Computed values

| Formula | Space group | Case | experimental value | Theory | Result |
|---|---|---|---|---|---|
| 1T-SnSe$_2$ | - | pressure: 4 GPa | SnSe2 (P-3m1) at ambient pressure: volume 25.64 Å³/atom (diffraction) | LDA | atomic volume 22.4 Å³ per atom |
| Sc$_2$CrS$_4$ | C2/m, No. 12 | - | - | PBEsol | net magnetization 0.39 μB/atom |
| HgSbAs | R3m, No. 160 | - | - | PBEsol | average DOS within approximately ±0.4 eV of the Fermi level 0.312 states/eV per atom |
| TiIrCo$_4$ | F$\bar{4}$3m, No. 216 | - | - | PBEsol | B$_0$ 245 GPa |
| MgBeGe$_2$P$_4$ | I$\bar{4}$, No. 82 | -2.4% isotropic strain within the (001) plane | - | r²SCAN | atomic volume 19.2 Å³ per atom |
| Pt$_2$Au | Fd$\bar{3}$m, No. 227 | - | - | HSE06 | atomic volume 16.9 Å³ per atom |
| MgZrCuZn | F$\bar{4}$3m, No. 216 | - | - | WC | atomic volume 16.1 Å³ per atom |
| YSeI | Pmmn, No. 59 | -2% isotropic strain within the (001) plane | - | optB88-vdW | lowest q = 0 optical phonon frequency ν$_{opt}$ (minus sign if imaginary) 40.52 1/cm |
| TiIrCoAl | F$\bar{4}$3m, No. 216 | pressure: 4 GPa | - | PBEsol+DMFT | max. long-lived d moment (PM state) 0.682 μB; instantaneous d-shell moment (maximum over sites) 1.544 μB; m*/m$_{band}$ 2.131 |
| ordered Zn$_{0.25}$Cd$_{0.75}$O$_2$ | R$\bar{3}$, No. 148 | - | - | MACE-MPA-0 (machine-learned potential) | atomic volume 12.2 Å³ per atom |
| rutile SnO$_2$ | - | -1.2% isotropic strain within the (100) plane | - | HSE06 | lowest q = 0 optical phonon frequency ν$_{opt}$ (minus sign if imaginary) 124.6 1/cm |
| KCaClBr$_2$ | Cmcm, No. 63 | - | - | r²SCAN+D3(BJ) | direction-averaged hole mass m$_h$ (harmonic mean) 1.373 m₀ |